{"compound": "AgIn3Na2S6", "space_group": "C2/m", "method": "HSE06@PBE", "calculated band gap [eV]": 1.85}
{"compound": "Ga2GeLi2Si", "space_group": "P-4m2", "method": "DFT-r2SCAN", "calculated band gap [eV]": 0.15}
{"compound": "GeO4Zr", "space_group": "I41/a", "method": "DFT-PBEsol", "calculated band gap [eV]": 3.92}
{"compound": "CoNiAl2", "space_group": "P21", "system": "(001) surface, 18.3 Å film", "method": "vdW-DF2", "calculated band gap [eV]": 0.00}
{"compound": "Ba3Sc2O6", "space_group": "I4/mmm", "system": "(101) surface, 12.1 Å film", "method": "DFT-HSE06", "calculated band gap [eV]": 3.95}
{"compound": "AgFSSr", "space_group": "P4/nmm", "method": "rSCAN", "calculated band gap [eV]": 1.68}
{"compound": "B2Mo", "system": "(11-20) film, about 11 Å thick", "method": "DFT-PBEsol", "calculated band gap [eV]": 0.00}
{"compound": "AlSiY", "space_group": "Cmcm", "system": "(100) face, 8.0 Å film", "method": "AM05", "calculated band gap [eV]": 0.00}
{"compound": "BaNb2O12Sc2Sr3", "space_group": "P4mm", "method": "DFT (LDA)", "calculated band gap [eV]": 0.63}
{"compound": "Al6As5P", "space_group": "P31m", "method": "DFT-HSE06", "calculated band gap [eV]": 2.44}
{"compound": "CuPt-ordered AlAs2Ga", "system": "(11-20) face, 4.0 Å film", "method": "HSE06@PBE", "calculated band gap [eV]": 2.38}
{"compound": "CoMnNiPd", "space_group": "Pmm2", "method": "revPBE", "calculated band gap [eV]": 0.00}
{"compound": "2H-AlP", "system": "(11-20) face, 7.8 Å film", "expt.": "bulk AlP (phase not stated): band gap 2.45 eV (approximate)", "method": "DFT-HSE06", "calculated band gap [eV]": 2.67}
{"compound": "AlCl3", "space_group": "C2/m", "method": "DFT-HSE06", "calculated band gap [eV]": 6.53}
{"compound": "Ga2S2Te", "space_group": "I41md", "method": "r2SCAN+rVV10", "calculated band gap [eV]": 2.44}
{"compound": "AlBIn2O6", "space_group": "R32", "method": "GW (G0W0 from PBE)", "calculated band gap [eV]": 3.79}
{"compound": "HfO8Si2Zr", "space_group": "I-4m2", "method": "MS2", "calculated band gap [eV]": 5.07}
{"compound": "NbO10P2Ta", "space_group": "P4mm", "method": "DFT-PBE", "calculated band gap [eV]": 3.22}
{"compound": "SnGeSeTe", "space_group": "Pmc21", "system": "sheet, 1 layer", "method": "DFT (LDA)", "calculated band gap [eV]": 0.77}
{"compound": "GaAl2NP2", "space_group": "I-4m2", "system": "(100) surface, 7.3 Å film", "method": "DFT-PBE", "calculated band gap [eV]": 0.85}
{"compound": "Ga2Li3", "space_group": "R-3m", "method": "DFT-PBEsol", "calculated band gap [eV]": 0.00}
{"compound": "YScInN3", "system": "(110) film, about 10 Å thick", "method": "DFT (LDA)", "calculated band gap [eV]": 0.69}
{"compound": "STeZn2", "space_group": "P-4m2", "expt.": "ZnS0.5Te0.5 (alloy): band gap 2.36 eV", "method": "HSE06@PBE", "calculated band gap [eV]": 1.71}
{"compound": "Al5As6In", "space_group": "Cm", "system": "(010) face, 12.2 Å film", "method": "DFT-HSE06", "calculated band gap [eV]": 1.61}
{"compound": "HgS2Se2SnZn", "space_group": "C2", "method": "DFT-PBEsol", "calculated band gap [eV]": 0.85}
{"compound": "orthorhombic perovskite CaO3Zr", "method": "DFT-r2SCAN", "calculated band gap [eV]": 4.52}
{"compound": "marcasite P2Ru", "expt.": "optical gap 1.0 eV (298 K, approximate, sintered sample, diffuse reflectance)", "method": "DFT-HSE06", "calculated band gap [eV]": 1.21}
{"compound": "SnGe3Te4", "space_group": "Cm", "system": "(010) surface, 4.2 Å film", "method": "GLLB-SC", "calculated band gap [eV]": 0.91}
{"compound": "TiPtSi", "space_group": "Pnma", "system": "(001) surface, 11.1 Å film", "method": "PW91", "calculated band gap [eV]": 0.00}
{"compound": "SnSi3", "space_group": "R3m", "system": "(11-20) surface, 8.1 Å film, hydrogen-capped", "method": "DFT-PBE", "calculated band gap [eV]": 1.18}
{"compound": "HgI6PdRb2", "space_group": "I4/mmm", "method": "DFT-HSE06", "calculated band gap [eV]": 1.61}
{"compound": "O4TiZr", "space_group": "Pmma", "system": "(100) face, 9.7 Å film", "expt.": "bulk O4TiZr (alloy, Pbcn): band gap 3.65 eV (diffuse reflectance at room temperature)", "method": "r2SCAN+rVV10", "calculated band gap [eV]": 2.63}